Calculated properties

pyrite PtN2, tungsten replacing platinum, 1-in-8 replacement | GGA-PBEsol | substitution energy 1.4 eV
Ag7Al (space group No. 225), neutral vacancy on the aluminum sublattice, periodic cell with 32 atoms | HSE06 | average DOS within approximately ±0.4 eV of the Fermi level 0.226 states/eV per atom
RaIn2P2 (space group No. 194) | HSE06 | calculated max. energy gap near E_F 0.467 eV | calculated gap between the highest occupied and lowest unoccupied levels 0.467 eV
24R-SiC, copper replacing silicon (site 5 of 8), with 3.12% copper | HSE06 (remark: doubtful: the run may have ended in a false, metastable or unconverged electronic or spin state) | calculated max. energy gap near E_F 1.230 eV | calculated gap between the highest occupied and lowest unoccupied levels 0.000 eV | net spin magnetization integrated over the cell 0.500 μB | maximum spin magnetic moment on a single atom 0.129 μB; vs experiment: undoped SiC (24-layer polytype, R3m): band gap 2.73 eV (optical)
Ca3VN3 (space group No. 63), (001) surface, 12.5 Å thick layer | r²SCAN | electron affinity χ 2.6 eV
GaAl3As3Sb (space group No. 156), neutral antisite aluminum on the antimony sublattice, relative to the pure elements, supercell of 32 atoms | r²SCAN (remark: doubtful) | E_form 2.1 eV
HfNb2Mo (space group P4/mmm), (110) surface, 9.1 Å film | TM | average DOS within approximately ±0.2 eV of the Fermi level 0.965 states/eV per atom
La3Ir7Rh2 (space group No. 12) | r²SCAN | average DOS within approximately ±0.4 eV of the Fermi level 0.822 states/eV per atom
Ba3Sr3Ta2N6 (space group Pm) | HSE06 | calculated bandgap energy 1.6 eV
Pd9AuIn2 (space group No. 123), neutral vacancy on the palladium sublattice (site 2 of 4), periodic cell with 24 atoms | SCAN+rVV10 | average DOS within approximately ±0.4 eV of the Fermi level 0.770 states/eV per atom
IrCo2Al4 (space group No. 166), (0001) surface, 12.9 Å thick layer | HSE06 | calculated bandgap energy 0.0 eV
AgCu2Al3In (space group No. 38) | PET-OMat-S (machine-learned potential) | maximum zone-centre vibrational frequency of the computational cell 278.0 cm⁻¹
CaCoSb2 (space group P4/nmm), (100) surface, 8.5 Å film | PET-OMat-S (machine-learned potential) | E_surf 0.6 J/m^2
Ti2Co2Ni2GaAl (space group No. 115), neutral antisite cobalt on the titanium sublattice (site 2 of 2), periodic cell with 32 atoms | r²SCAN (remark: doubtful) | net spin magnetization integrated over the cell 16.21 μB
Mo4S5SeTe2 (space group No. 6), antimony replacing tellurium (site 2 of 2), 1-in-4 replacement | r2SCAN+D3(BJ) | lattice parameter a 5.650 Å | unit cell dimension b 3.257 Å | cell parameter along the c axis 12.99 Å | mean dopant–neighbour distance over the 3 closest atoms 2.769 Å | change in average atomic volume -0.766 %
Ti3Nb2Ru5 (space group P2/m), (110) surface, 11.2 Å film | optB88-vdW | calculated bandgap energy 0.0 eV
InAl2N3 (space group No. 8) | GGA-PBEsol | average distance from In to its 4 nearest neighbors 2.106 Å
anti-Th3P4-type Yb4As3, neutral interstitial nitrogen, supercell size: 28 atoms, chemical potential limit: As-rich | SCAN (remark: doubtful: it includes the strain energy of another functional's geometry) | E_form 1.5 eV
Rb2TiCl4Br2 (space group No. 139), (100) surface, 3.6 Å thick layer | GGA-PBEsol | ionization potential 6.6 eV
Ca2ZnGa4Al3 (space group No. 115), cadmium replacing zinc, 1-in-4 replacement | r²SCAN | lattice parameter a 4.274 Å | cell parameter along the c axis 10.94 Å | mean dopant–neighbour distance over the 4 closest atoms 2.697 Å | change in average atomic volume 1.102 %
Y6P5As (space group No. 12) | PET-OMAD-S (machine-learned potential) | lowest optical-branch frequency at the BZ center (negative for an imaginary mode) 122.1 cm⁻¹
Pb8S5Se3 (space group No. 25), neutral vacancy on the lead sublattice (site 2 of 8), periodic cell with 32 atoms | HSE06 | calculated max. energy gap near E_F 0.902 eV | calculated gap between the highest occupied and lowest unoccupied levels 0.000 eV
TaSi4C5 (space group No. 156) | r2SCAN-L | average DOS within approximately ±0.4 eV of the Fermi level 0.190 states/eV per atom
orthorhombic BeSiN2 (space group No. 33), sulfur replacing nitrogen (site 2 of 2), 1-in-32 replacement | HLE16 | net spin magnetization integrated over the cell 0.997 μB | maximum spin magnetic moment on a single atom 0.190 μB